Computed values

AgCuS in Cmcm, (001) in-plane biaxial strain of -3%, no out-of-plane cell relaxation by WC (remark: doubtful: the gap is so narrow that the bands may be crossed or inverted) → theoretical band gap 0.03 eV; vs expt.: unstrained AgCuS (room-temperature orthorhombic (beta), Cmc21): band gap 0.9 eV (optical diffuse reflectance)
Fe3Rh2PtNi2 in Cm by hybrid DFT (HSE06) → theoretical band gap 0.00 eV
Cd6S5Te in R3, under 6 GPa pressure by DFT (r2SCAN) → theoretical band gap 1.59 eV
URuAl5 in P4/mmm by GAM (remark: not the ground state) → theoretical band gap 0.00 eV